First-principles data

In experiments on Ba2NiWO6 (Fm-3m), the volume is 13.12 Å³/atom (diffraction). Within DFT (PBEsol), double perovskite Ba2NiWO6 is found to have a mean atomic volume of 12.8 Å^3/atom. Within DFT (PBE), SnSi2O6 (space group C2, No. 5) is found to have a mean atomic volume of 14.9 Å^3/atom. MgZn (space group Pm-3m, No. 221) (at 5 GPa) was studied in PET-MAD-S 1.6 (machine-learned potential), where its mean atomic volume equals 16.0 Å^3/atom. PtNiSi2 (space group Pmc2_1, No. 26) was studied in DFT (PBE), where its mean atomic volume equals 13.8 Å^3/atom. Within LAK, CsPt2Se3 (space group R-3m, No. 166) is found to have a mean atomic volume of 29.8 Å^3/atom. Experimentally, MoS2 (P63/mmc) at ambient pressure has a volume of 17.73 Å³/atom (diffraction). Within DFT-LDA, 2H-MoS2 (space group P6_3/mmc, No. 194) (at 1 GPa) is found to have a mean atomic volume of 16.6 Å^3/atom. Within WC, HfNbN2 (space group Imma, No. 74) is found to have a mean atomic volume of 11.1 Å^3/atom. In experiments on NiSi3P4 (I-42m), the volume is 17.22 Å³/atom (diffraction). NiSi3P4 (space group I-42m, No. 121) was studied in PET-OMAD-S (machine-learned potential), where its mean atomic volume equals 17.3 Å^3/atom. Mo2Co (space group Fm-3m) (at 1.5 GPa) was studied in AM05, where its mean atomic volume equals 15.0 Å^3/atom. Within GFN1-xTB (tight binding), B2NP (space group P3m1, No. 156) is found to have a mean atomic volume of 9.0 Å^3/atom. Within PBE+D3(BJ), SnSSe (space group P6_3mc, No. 186) ((0001)-plane biaxial strain: +0.75%) is found to have a mean atomic volume of 24.4 Å^3/atom. CaZnO2 (space group R-3m, No. 166) (R-3m-ordered, unlike-pair fraction 25%) was studied in DFT (PBEsol), where its mean atomic volume equals 11.5 Å^3/atom. As measured, unstrained SiO2 (Fd-3m) has a volume of 15.04 Å³/atom (diffraction). Within DFT (PBE), high cristobalite (SiO2) (+1.2% axial strain in the [001] direction) is found to have a mean atomic volume of 17.7 Å^3/atom. Within DFT (PBE), Cd2HgSe3 (space group I-4m2) is found to have a mean atomic volume of 29.6 Å^3/atom. Experiment gives unstrained Cu2CoSnSe4 (I-42m) a volume of 22.72 Å³/atom (diffraction). Cu2CoSnSe4 (space group Fmm2, No. 42) (+1.5% axial strain in the [001] direction) was studied in MACE-MPA-0 (machine-learned potential), where its mean atomic volume equals 23.0 Å^3/atom. Experimentally, Bi2S3 (Pnma) has a volume of 25.36 Å³/atom (diffraction). Within PET-OMat-S+D3(BJ) (machine-learned potential), Bi2S3 (space group R-3m, No. 166) is found to have a mean atomic volume of 25.5 Å^3/atom. Within EAM (force field), WMo (space group Cmme, No. 67) ((001)-plane biaxial strain: -1.6%) is found to have a mean atomic volume of 15.5 Å^3/atom. Measurements on Ta3AlC2 (P63/mmc) find a volume of 13.18 Å³/atom (293 K, diffraction). Ta3AlC2 (space group P63/mmc) was studied in PET-OMAD-S (machine-learned potential), where its mean atomic volume equals 13.1 Å^3/atom. Cu3In4 (space group I4/mmm, No. 139) ((100)-plane biaxial strain: +1.5%) was studied in PET-OMat-S (machine-learned potential), where its mean atomic volume equals 20.3 Å^3/atom. In the lab, YS (Fm-3m) at ambient pressure shows a volume of 20.65 Å³/atom (diffraction). Within WC, rock-salt YS (space group Fm-3m) (at 6 GPa) is found to have a mean atomic volume of 19.4 Å^3/atom. Within MACE-MPA-0 (machine-learned potential), Pd3Au3Sn2 (space group P-6m2, No. 187) is found to have a mean atomic volume of 18.0 Å^3/atom. In2GaAlAs4 (space group Cm) was studied in PET-MAD-S 1.6 (machine-learned potential), where its mean atomic volume equals 25.5 Å^3/atom. Within MACE-MPA-0 (machine-learned potential), Hf3Nb2O10 (space group I4/mmm, No. 139) is found to have a mean atomic volume of 10.8 Å^3/atom. WMoO6 (space group P4cc, No. 103) ((110)-plane biaxial strain: -2%) was studied in DFT (PBEsol), where its mean atomic volume equals 12.8 Å^3/atom.